Simulation summary

Al1 Ga1 Se8 V2 (space group C2), ε_biax = -1.5% in the (001) plane by PBE0+D3(BJ)-ATM (remark: doubtful: it includes the strain energy of another functional's geometry) → elastic strain energy 2.819 meV atom⁻¹
ordered W0.5Mo0.5O3 (space group P4/mmm), P = 2.5 GPa by GGA-PBE → N(E) within ~0.2 eV of EF 0.066 states/eV per atom
HfSn3Se8 (space group P-4m2), at 2 GPa by PBE+D3(BJ) → volume strain εV -3.925 %
Zn2SSe (space group R-3m) by r²SCAN → enthalpy of formation -0.58 eV atom⁻¹
rhombohedral Sb (space group R-3m), +1.2% biaxial strain in the (0001) plane by GGA-PBE (remark: without LO-TO splitting) → highest phonon wavenumber at q = 0 (without LO–TO splitting) 140 cm-1 [experiment: unstrained Sb (rhombohedral beta-antimony, R-3m): highest zone-centre phonon = 150.1 cm⁻¹ (Raman microscopy)]
cubic perovskite potassium magnesium hydride, ε_biax = +0.75% in the (001) plane by SevenNet-l3i5 (machine-learned potential) → V/N 13.2 Å3/atom [experiment: unstrained KMgH3 (Pm-3m): volume = 13.04 Å³/atom (diffraction)]
Fe2 Mn3 Ni5 (space group P4/mmm), ε_biax = +0.75% in the (001) plane by PET-OMat-S (machine-learned potential) → V/N 12.1 Å3/atom
O6 Ti1 Zr2 (space group P-3m1) by DFT-LDA → V/N 10.0 Å3/atom